First-principles data

compound, symmetry, case, experiment, method, remark, result
Ge3Si3N8, #146, -1.6% biaxial strain parallel to (0001), -, DFT-LDA, doubtful, m_h* (harmonic average over directions) 1.291 m₀; E_strain 9.578 meV per atom
C15 Fe2Y, #227, "ε_biax = -4.5% in the (111) plane, all other strains zero", unstrained Fe2Y (Fd-3m): saturation moment per atom = 0.97 μB, DFT (PBE), -, net spin moment 0.92 μ_B/atom
Ga2AsSb, #160, uniaxial strain ε = +1.5% along [0001], -, r2SCAN meta-GGA, -, average transverse strain -0.271 %
ZrSiO4, I41/amd, -4.5% uniaxial strain along [110], -, DFT (PBE), -, computed lowest direct bandgap 4.798 eV
Ti2SrBaO6, #123, +0.75% biaxial strain parallel to (100), -, DFT (PBE), -, average electron effective mass 0.56 m₀
Sb2In2Se3Te3, #6, -, -, DFT-LDA, doubtful: it relaxed to a cell whose proportions differ from the given one's by over 8%, DOS within ~0.4 eV of E_F 0.223 states/eV per atom
MoK3Br6, #225, -, -, DFT (PBEsol), -, net spin moment 0.30 μ_B/atom
GeBi2Se4, -, sheet, -, DFT (PBEsol), -, computed energy band gap 0.00 eV
W2Ti2S3Se5, Pm, -, -, PBE+D3(BJ), -, E_form -0.85 eV per atom
WPb3O5BrCl, #63, -2% biaxial strain parallel to (010), -, r2SCAN meta-GGA, doubtful, average electron effective mass 1.61 m₀
Ge5SiP6, #8, uniaxial strain ε = +1.2% along [100], -, PET-OMAD-S+D3(BJ) (machine-learned potential), -, average volume per atom 18.5 Å³/atom
ScB3N4, Imm2, on the lattice of AlB3N4, -, PBE+D3(BJ), -, DOS within ~0.2 eV of E_F 0.132 states/eV per atom
Co8NbW2Ti, #160, -, -, DFT (PBEsol), -, average volume per atom 11.8 Å³/atom
hexagonal Ta5Si3, -, -, -, r2SCAN meta-GGA, "doubtful: the average over energy may be far from the value at the Fermi level itself, and can even change the other way", DOS within ~0.4 eV of E_F 0.576 states/eV per atom
AlCuSSe, #160, -0.75% biaxial strain parallel to (11-20), -, DFT (PBE), -, E_strain 0.525 meV per atom; average in-plane stress (tensile positive) -0.550 GPa
GeSiN2O, #8, uniaxial strain ε = +0.5% along [100], -, PET-MAD-S 1.6 (machine-learned potential), -, "E_strain 0.174 meV per atom; uniaxial stress (+ tensile, − compressive) 0.875 GPa"
Co6NbTa, #123, uniaxial strain ε = -1% along [100], -, DFT (PBEsol), -, average volume per atom 11.5 Å³/atom
Sn4CGe3, #38, -, -, DFT (PBE), -, DOS within ~0.2 eV of E_F 0.172 states/eV per atom
K2CuBiCl6, Fm-3m, -, -, rev-vdW-DF2, -, computed lowest direct bandgap 1.648 eV
Ni3Fe5, #5, -, -, DFT (PBEsol), -, d_min(Fe–first shell) 2.399 Å; longest Fe bond length in the first coordination shell 2.648 Å
Ga7InSe8, #156, "[1-100], [0001] shear strain component = +1.2%", -, r²SCAN+rVV10, -, m_h* (harmonic average over directions) 0.307 m₀
AlIn, #166, -, -, PET-MAD-S 1.6 (machine-learned potential), -, lowest q = 0 optical phonon frequency ν_opt (minus sign if imaginary) 57.43 1/cm
Zn3SeTe2, #21, -, -, r2SCAN meta-GGA, -, average electron effective mass 0.09 m₀
Ni3PdSiGe3, #6, -, -, DFT (PBE), doubtful: it includes the strain energy of another functional's geometry, E_form -0.35 eV per atom
HfSnSi2O8, #47, -, -, MACE-MPA-0 (machine-learned potential), -, average volume per atom 10.5 Å³/atom
NbSSe, -, sheet, -, SevenNet-0 (machine-learned potential), -, average in-plane Young's modulus of the sheet 57.36 N/m
SnZr2HfS8, #82, under 2 GPa pressure, -, DFT (PBEsol), -, computed energy band gap 0.85 eV
SnSb, #191, -, SnSb (Fm-3m): volume = 28.79 Å³/atom (diffraction), DFT-LDA, -, average volume per atom 26.9 Å³/atom
TiCd2SiO6, #225, -, -, PW91, -, E_form -2.07 eV per atom
211 MAX phase AlV2C, -, +1% biaxial strain parallel to (0001), -, r2SCAN meta-GGA, -, DOS within ~0.2 eV of E_F 0.556 states/eV per atom; E_strain 2.450 meV per atom; average in-plane stress (tensile positive) 3.462 GPa
Hg2MnTeO6, #2, -, -, r2SCAN meta-GGA, -, net spin moment 0.00 μ_B/atom
2H-GaAs, -, uniaxial strain ε = +2.4% along [11-20], -, GFN1-xTB (tight binding), -, lowest q = 0 optical phonon frequency ν_opt (minus sign if imaginary) 47.08 1/cm